First-principles data

Hg(NO3)I in Pnma; HSE06 hybrid DFT; theoretical direct gap Eg^dir 3.69 eV
BaPtSi2 in Pmmn, interstitial O; r2SCAN meta-GGA; Eb of one added O atom 4.35 eV; V(host + one O atom) − V(host) 9.2 Å³; change in total cell magnetisation on addition of one oxygen atom 0.00 μ_B
Pr2PdBi4 intermetallic in P-4m2; r2SCAN+rVV10; formation energy -0.78 eV/atom
MgAlH5 (magnesium aluminum hydride) in C222_1; r2SCAN meta-GGA; magnetic moment per atom 0.00 μB per atom
wurtzite-stannite Cu2CdGeS4 in Pmn21; an optimally tuned hybrid with spin-orbit coupling; theoretical bandgap energy 1.85 eV; vs experiment: band gap 2.05 eV (orthorhombic)
MoIr3 intermetallic in Pm-3m, (111) surface; r2SCAN meta-GGA; surface formation energy 2.46 J/m2
U3NbC4 (uranium niobium carbide) in Pm-3m; r2SCAN+rVV10; shear elastic modulus 81 GPa; modulus of elasticity in tension 217 GPa
NbS (niobium sulfide) in P-6m2; r2SCAN meta-GGA; average volume per atom 15.6 Å³/atom; vs experiment: volume 15.55 Å³/atom (diffraction)